Simulation summary

With DFT (PBEsol), we obtain for ZrNbP (Pnma) (biaxial ε_∥ = +2.4%, (001) plane) a cell volume per atom of 17.2 A^3/atom. In experiments on unstrained ZrNbP (Pnma), the volume is 17.08 Å³/atom (diffraction).
With rev-vdW-DF2, we obtain for SnGeO2 (P4/nmm) (+3% uniaxial deformation along [110], cell otherwise fixed) a frequency of the lowest Γ-point optical mode (negative values denote imaginary frequencies) of -102.2 cm^-1.
With MACE-MPA-0 (machine-learned potential), we obtain for CoFe2Pt4Ni5 (Pmm2) (remark: without LO-TO splitting) a top zone-centre optical mode of 238 cm^-1.
With PBE+U, we obtain for Gd3Ni2CuPb12 (P-62m) a maximum spin magnetic moment on a single atom of 7.020 Bohr magnetons.